Computed values

[r2SCAN] Ga3Al5P4As4 (space group R3m): unit cell dimension a = 3.940 Å, unit cell dimension c = 77.19 Å
[r2SCAN] calcium gallate (CaGa₂O₄) (space group Fd3̄m, cubic), cadmium on the calcium site, 1 in 4: unit cell dimension a = 8.670 Å, average distance from the dopant site to its 4 nearest neighbors = 2.138 Å, ΔV_atom/V_atom = -0.635 %
[r2SCAN+D3(BJ)] 1T-titanium disulfide, iridium on the titanium site, 1 in 9: unit cell dimension a = 3.368 Å, average distance from the dopant site to its 6 nearest neighbors = 2.409 Å, ΔV_atom/V_atom = -1.445 %
[r2SCAN] Co-Cu compound Co₃Cu₄ (space group R3̄m, rhombohedral), nickel on the cobalt site (site 2 of 2), 8.33% Ni: unit cell dimension a = 2.478 Å, unit cell dimension c = 44.35 Å, average distance from the dopant site to its 12 nearest neighbors = 2.513 Å, ΔV_atom/V_atom = -0.224 %
[r2SCAN] CuHgSI (space group Pna2₁, orthorhombic): unit cell dimension a = 7.132 Å, b = 8.479 Å, unit cell dimension c = 7.020 Å [experimental value: a = 7.175, b = 8.336, c = 6.986 Å (diffraction, on the paper's own axes)]
[HSE06] NaCuBrI (space group P3m1, trigonal): unit cell dimension a = 4.450 Å, unit cell dimension c = 7.434 Å, mass per unit volume = 3.822 g/cc, mean distance to the closest neighbouring atom = 2.620 Å, smallest interatomic separation = 2.515 Å
[r2SCAN] Cu₃PS₂Se₂ (space group Pmn2₁, orthorhombic), antimony on the selenium site (site 1 of 2), 1 in 8: unit cell dimension a = 7.330 Å, b = 6.585 Å, unit cell dimension c = 6.291 Å, average distance from the dopant site to its 4 nearest neighbors = 2.508 Å, ΔV_atom/V_atom = 1.469 %
[HSE06] Mg₂ZrO₄ (magnesium zirconium oxide) (space group C2/m, monoclinic): unit cell dimension a = 10.96 Å, b = 3.326 Å, unit cell dimension c = 5.140 Å
[r2SCAN] α-Sn (space group Fd-3m), Cu substituting for Sn, 1 in 32: unit cell dimension a = 6.519 Å, average distance from the dopant site to its 4 nearest neighbors = 2.519 Å, ΔV_atom/V_atom = -2.191 %
[r2SCAN] K₄ZnAsP (space group R3m, rhombohedral), cesium on the potassium site (next to 3 As, 6 K and 1 P), 1 in 16: unit cell dimension a = 5.707 Å, unit cell dimension c = 26.78 Å, average distance from the dopant site to its 10 nearest neighbors = 3.784 Å, ΔV_atom/V_atom = 1.917 %
[r2SCAN] Hf2CoAu (space group P21/m): unit cell dimension a = 5.516 Å, b = 4.181 Å, unit cell dimension c = 6.704 Å, mass per unit volume = 14.40 g/cc, mean distance to the closest neighbouring atom = 2.642 Å, average distance d_avg from Hf to the 6 nearest atoms = 2.742 Å
[r2SCAN] Ta-Ag compound Ta₈Ag (space group I4/mmm, tetragonal), indium on the silver site, 1 in 5: unit cell dimension a = 9.715 Å, unit cell dimension c = 3.439 Å, average distance from the dopant site to its 14 nearest neighbors = 3.081 Å, ΔV_atom/V_atom = 0.474 %
[r2SCAN+D3(BJ)] 1T-niobium disulfide, silicon on the sulfur site, 12.5% Si: unit cell dimension a = 3.355 Å, unit cell dimension c = 5.639 Å, average distance from the dopant site to its 3 nearest neighbors = 2.597 Å, ΔV_atom/V_atom = -4.978 %
[r2SCAN] InSc3O6 (space group Cm): unit cell dimension a = 11.94 Å, b = 3.192 Å, unit cell dimension c = 6.813 Å, β (conventional cell) = 106.8 deg
[r2SCAN] elpasolite Rb₂NaTiF₆: unit cell dimension a = 8.491 Å [experimental value: a = 8.53 Å (cubic elpasolite)]
[r2SCAN] Ba₃Au₂Zn₂P₄ (barium gold zinc phosphide) (space group P3̄m1, trigonal), gallium on the zinc site, 1 in 8: unit cell dimension a = 4.331 Å, unit cell dimension c = 16.51 Å, average distance from the dopant site to its 4 nearest neighbors = 2.545 Å, ΔV_atom/V_atom = 0.177 %
[r2SCAN] cubic gallium nitride, zirconium on the gallium site, 1 in 16: unit cell dimension a = 4.556 Å, average distance from the dopant site to its 4 nearest neighbors = 2.064 Å, ΔV_atom/V_atom = 3.337 %
[r2SCAN] Ti-Ru-Ir-Al compound Ti₂Ru₃Ir₃Al₄ (space group Imm2, orthorhombic), iron on the iridium site (next to 6 Al, 4 Ir, 2 Ru and 2 Ti), 1 in 6: unit cell dimension a = 4.225 Å, b = 4.262 Å, unit cell dimension c = 18.09 Å, average distance from the dopant site to its 14 nearest neighbors = 2.755 Å, ΔV_atom/V_atom = -1.006 %
[HSE06] CsYbI3 (space group Pnma), Br substituting for I (4-fold site), 1 in 24 (remark: doubtful): unit cell dimension a = 8.847 Å, b = 12.28 Å, unit cell dimension c = 8.634 Å, average distance from the dopant site to its 2 nearest neighbors = 2.976 Å
[r2SCAN] HfMoCN (space group P31m), Cr substituting for Mo (6-fold site), 16.7% Cr: unit cell dimension a = 5.265 Å, unit cell dimension c = 5.871 Å, average distance from the dopant site to its 6 nearest neighbors = 2.082 Å, ΔV_atom/V_atom = -1.472 %
[rev-vdW-DF2] sulfur (S) (space group C222₁, orthorhombic): unit cell dimension a = 5.156 Å, b = 8.182 Å, unit cell dimension c = 4.574 Å, mass per unit volume = 2.207 g/cc, mean distance to the closest neighbouring atom = 1.970 Å, average distance d_avg from S to the 2 nearest atoms = 2.110 Å [experimental value: S (α-S8, Fddd): density = 2.069 g/cm³]
[r2SCAN] lithium gallate (LiGaO₂) (space group R3m, rhombohedral): unit cell dimension a = 3.101 Å, unit cell dimension c = 15.50 Å, mass per unit volume = 4.195 g/cc, mean distance to the closest neighbouring atom = 1.832 Å, average distance d_avg from Ga to the 4 nearest atoms = 1.886 Å [experimental value: LiGaO2 (orthorhombic, class 2mm, Pna21): density = 4.19 g/cm³]
[r2SCAN] CaYSe₂ (calcium yttrium selenide) (space group R3̄m, rhombohedral), phosphorus on the selenium site, 1 in 14: unit cell dimension a = 4.099 Å, unit cell dimension c = 20.40 Å, average distance from the dopant site to its 6 nearest neighbors = 2.808 Å, ΔV_atom/V_atom = -0.043 %
[r2SCAN] In2Al5As7 (space group R3m), Hg substituting for In (site 1 of 2), 1 in 6: unit cell dimension a = 4.084 Å, unit cell dimension c = 70.76 Å, average distance from the dopant site to its 4 nearest neighbors = 2.603 Å, ΔV_atom/V_atom = -0.210 %
[r2SCAN] Ru-Rh-Al compound Ru₃RhAl₄ (space group I4/mmm, tetragonal): unit cell dimension a = 4.209 Å, unit cell dimension c = 11.95 Å
[r2SCAN] Hf₂ZrNi₂Si₃ (hafnium zirconium nickel silicide) (space group C2/m, monoclinic), silver on the nickel site (site 1 of 2), 1 in 12: unit cell dimension a = 9.876 Å, b = 3.852 Å, unit cell dimension c = 12.94 Å, average distance from the dopant site to its 4 nearest neighbors = 2.464 Å, ΔV_atom/V_atom = 1.082 %
[HSE06] bismuth oxyselenide (Bi₂O₂Se) (space group C2/c, monoclinic): unit cell dimension a = 10.31 Å, b = 6.766 Å, unit cell dimension c = 6.997 Å, mass per unit volume = 8.612 g/cc, mean distance to the closest neighbouring atom = 2.302 Å, β (conventional cell) = 123.3 deg
[HSE06] NaBeP (sodium beryllium phosphide) (space group P4/nmm, tetragonal): unit cell dimension a = 3.751 Å, unit cell dimension c = 6.681 Å, mass per unit volume = 2.225 g/cc, mean distance to the closest neighbouring atom = 2.461 Å, smallest interatomic separation = 2.255 Å
[r2SCAN] titanium disilicide (TiSi₂) (space group C2/c, monoclinic), beryllium on the silicon site (12-fold site), 1 in 20: unit cell dimension a = 3.526 Å, b = 13.44 Å, unit cell dimension c = 3.559 Å, average distance from the dopant site to its 12 nearest neighbors = 2.736 Å, ΔV_atom/V_atom = -0.885 %
[PBEsol] BiSbTe3 (space group C2/m): unit cell dimension a = 19.21 Å, b = 4.333 Å, unit cell dimension c = 7.812 Å, β (conventional cell) = 97.49 deg
[r2SCAN] Sr-Tl compound Sr₅Tl₃ (space group Fmmm, orthorhombic): unit cell dimension a = 12.47 Å, b = 12.48 Å, unit cell dimension c = 16.17 Å
[r2SCAN+rVV10] GeBi₄Te₇ (space group P3̄m1, trigonal), molybdenum on the germanium site, 1 in 4: unit cell dimension a = 4.365 Å, unit cell dimension c = 24.34 Å, average distance from the dopant site to its 6 nearest neighbors = 2.882 Å, ΔV_atom/V_atom = -0.077 %